Computed values

Compound  Symmetry  Case  Functional  Remark  Magnetization M [μB per atom]  experiment
BaSrIrNiO6  F-43m  -  DFT-PBEsol  -  0.49  -
tetragonal Cr2Pt3  I4/mmm  -  DFT (LDA)  doubtful  0.00  -
tetragonal Mn2P  P4/nmm  -  MS-B86bl  not the ground state  1.65  -
Cr3N2  R-3m  -  r²SCAN+rVV10  -  1.30  -
trigonal GeRu2O6  P-31m  -  HSEsol  -  0.44  -
rhombohedral MnHfCl6  R-3  -  DFT-PBEsol  -  0.62  -
trigonal MnRu3Ga2  P-3m1  -  r²SCAN+SOC  -  0.40  -
M'-type GdTaO4  -  -1% biaxial strain in the (001) plane  r²SCAN0  -  1.17  unstrained GdTaO4 (C2/c): saturation moment per atom 1.147 μB (powder, saturating magnetisation at 2 K and 9 T)
LaFeF6  Fm-3m  +1.6% biaxial strain in the (110) plane, other dimensions held  DFT-PBEsol  -  0.62  -
monoclinic Cu2CoCrO4  C2/m  -1.2% biaxial strain in the (001) plane  HISS  -  0.00  -
WRu3Co2  P-6m2  -  DFT-r2SCAN  -  0.63  -
Co2Pt3Cu  P4/mmm  -  PBEsol+SOC  -  0.79  -